formula & space group & system & method & remark & result & experimental value \\
\hline
In2SiTe4 & I-4 & - & r2SCAN+rVV10 & - & ΔEf -0.09 eV/atom & - \\
Ruddlesden-Popper Ba2SnO4 & I4/mmm & (001) surface & band alignment (HSE06, as a correction to r2SCAN) & - & CBO with respect to cubic SiC (HSE06) 3.99 eV; HSE06 valence band offset (hole barrier) from cubic SiC -1.85 eV; lowest carrier injection barrier from cubic-phase SiC calculated with HSE06 for the lowest-energy facet -1.85 eV & - \\
AlSe & P6_3/mmc & - & HSE06+D3 & - & calculated energy gap 1.62 eV & - \\
Ho6P5 & C2/m & - & r2SCAN+rVV10 & - & ρ 7.32 g/cm3; decomposition energy ΔEd (compound minus competing phases) 3 meV atom⁻¹; DOS at EF 0.22 per eV per atom & - \\
Ga2GeTe & I-42d & (110) surface & r2SCAN & - & surface formation energy 0.59 J m⁻² & - \\
12R-Cs2NaAlF6 & - & - & r2SCAN & - & volume 16.3 Å3/atom & volume = 16.46 Å³/atom (diffraction) \\
wurtzite BeO & - & - & HSEsol & - & volume 6.7 Å3/atom & volume = 6.90 Å³/atom (diffraction) \\
Mn7C3 & Pnma & - & r2SCAN & - & ΔEf 0.01 eV/atom & formation enthalpy = -110.88 kJ/mol (298 K) \\
Zn2SiO4 & I-42d & - & r2SCAN+rVV10 & - & calculated energy gap 3.39 eV & Zn2SiO4 (willemite, R-3): band gap = 5.4 eV \\
TlScO2 & Pmmn & - & DD-r2SCANH with spin-orbit coupling & - & Eg^dir − Eg (DD-r2SCANH) 0.00 eV & - \\
bixbyite In2O3 & - & H interstitial defect & derived from HSE06, and from a hydrogen-like model (on r2SCAN's band mass), and from the study of a defect (r2SCAN, against HSE06's band edges) & - & ΔEf(H⁺) for EF at the donor level of hydrogen 0.81 eV & - \\
Au5Sn7 & C2/m & - & r2SCAN+rVV10 & with most of the surface rearranged & Wulff shape elongation 1.07; flatness of the equilibrium crystal shape 1.01; percentage of total facet area from the dominant form in the equilibrium morphology 21 %; Wulff-averaged surface energy 0.704 J m⁻²; E_f of a 5 nm nanoparticle 0.072 eV/atom; Wulff shape sphericity Ψ 0.96 & - \\
columbite FeNb2O6 & - & - & HSE06 & - & ΔEf -2.53 eV/atom & - \\
La2IrZn3 & Cm & - & r2SCAN & - & bulk modulus B 73 GPa & - \\
C49 TiSi2 & - & - & r2SCAN & - & mean formation energy of a set of vacancies 0.95 eV & - \\
Ni47AuGe16 & I4/mmm & - & r2SCAN & - & bulk modulus B 212 GPa & - \\
LaAgO3 & R-3c & - & r2SCAN+rVV10 & - & ρ 7.35 g/cm3; decomposition energy ΔEd (compound minus competing phases) 102 meV atom⁻¹; E_coh per atom 5.12 eV/atom; DOS at EF 0.17 per eV per atom & - \\
LiPdAu2O4 & P2/m & treated as non-magnetic & r2SCAN & - & volume 12.0 Å3/atom & - \\
Ba2RhCu & P6_3/mmc & - & vdW-DF-cx & - & volume 33.3 Å3/atom & - \\
TiCr2AlC2 & P6_3/mmc & - & r2SCAN & - & largest local moment 1.56 μ_B; magnetisation μ0M 0.00 T; modulus of the electron spin polarization P(EF) 0.00 %; energy gain of the FM state over the most stable alternative spin configuration -38 meV per magnetic atom & - \\
ZnNiAl4O8 & F-43m & - & r2SCAN+U & - & bulk modulus B 212 GPa & - \\
SrAu2In2 & Pnma & (302) surface & r2SCAN & - & surface formation energy 0.75 J m⁻² & - \\
chalcopyrite AgAlS2 & - & - & r2SCAN+rVV10 & - & smallest splitting between the lowest and next conduction bands near the conduction band minimum 0.55 eV; minimum directional electron effective mass 0.24 m₀; maximum directional electron effective mass 0.25 m₀; energy separation between the CBM and the opposite-spin conduction band edge 0.00 eV; energy separation to the next conduction band at the CBM 0.61 eV; minimum VB1–VB2 splitting over states near the VBM 0.24 eV & - \\
LaIrSi3 & I4mm & dilute solid solution of aluminum & r2SCAN & - & ΔH_sol(Al on Si site) -0.51 eV; solution energy of Al on the Si site at saturation -0.04 eV; volume change per Al atom substituting for Si 3.0 Å3 & - \\